{"compound": "La2O6S", "space_group": "C2/c, monoclinic", "method": "r2SCAN meta-GGA", "lattice constant a [Å]": 14.409, "b lattice parameter [Å]": 4.288, "c lattice constant [Å]": 8.389, "unit-cell angle β [°]": 107.05, "observed": "a = 14.362, b = 4.288, c = 8.391 Å (single crystal, single-crystal diffraction, on the paper's own axes)"}
{"compound": "Mo2N", "space_group": "I41/amd, tetragonal", "method": "r2SCAN+D3", "lattice constant a [Å]": 4.241, "c lattice constant [Å]": 7.887, "observed": "a = 4.204 Å (β, tetragonal)"}
{"compound": "Heusler SnCuRh2", "method": "r2SCAN0", "lattice constant a [Å]": 6.109, "observed": "a = 6.146 Å (Heusler)"}
{"compound": "rhombohedral S", "space_group": "R-3, rhombohedral", "method": "revPBE", "remark": "it relaxed far from the starting structure", "lattice constant a [Å]": 12.929, "c lattice constant [Å]": 7.658, "observed": "a = 10.818, c = 4.28 Å"}
{"compound": "Cs3Bi2I6Cl3", "space_group": "P-3m1", "method": "BEEF-vdW", "lattice constant a [Å]": 8.526, "c lattice constant [Å]": 10.404, "observed": "a = 8.244, c = 10.034 Å (trigonal layered <111> halide perovskite, 300 K, synchrotron powder XRD refinement)"}
{"compound": "hexagonal CrH", "space_group": "P63/mmc", "method": "B3LYP", "lattice constant a [Å]": 2.950, "c lattice constant [Å]": 4.755, "observed": "a = 2.719, c = 4.433 Å (powder, 8 K, neutron diffraction)"}
{"compound": "Mn3O4", "space_group": "I41/amd, tetragonal", "method": "DFT (PBE)", "lattice constant a [Å]": 5.754, "c lattice constant [Å]": 9.570, "observed": "a = 5.75, c = 9.42 Å (tetragonal)"}
{"compound": "alpha-Sc", "method": "revTPSS", "lattice constant a [Å]": 3.297, "c lattice constant [Å]": 5.134, "observed": "a = 3.308, c = 5.267 Å (close-packed hexagonal)"}